Calculated properties

1. MgCu4Sn-type MgYNi4, uniaxial strain ε = +2% along [110]: PET-OMat-S (machine-learned potential) energy difference ΔE with respect to the unstrained lattice 2.724 meV atom⁻¹, uniaxial stress σ (positive in tension) 3.048 GPa
2. octachloronaphthalene (C10Cl8) in P2_1/c: r²SCAN+D3(BJ)-ATM cell volume per atom 18.3 Å³/atom [expt.: volume = 17.53 Å³/atom (100 K, diffraction)]
3. Ba2La2O5 in P4/mmm, on the lattice of Ba2Y2O5: HSE06+BSE index of refraction n at a wavelength of 589 nm accounting for electron-hole attraction 2.136
4. CuTaF6 in P4_2/mcm: PBEsol isotropic shear modulus μ (Hill approximation) 7.86 GPa, modulus of elasticity (Hill average) 22.39 GPa, elastic stiffness constant C11 82.24 GPa, elastic stiffness constant C12 38.17 GPa, elastic stiffness constant C13 35.83 GPa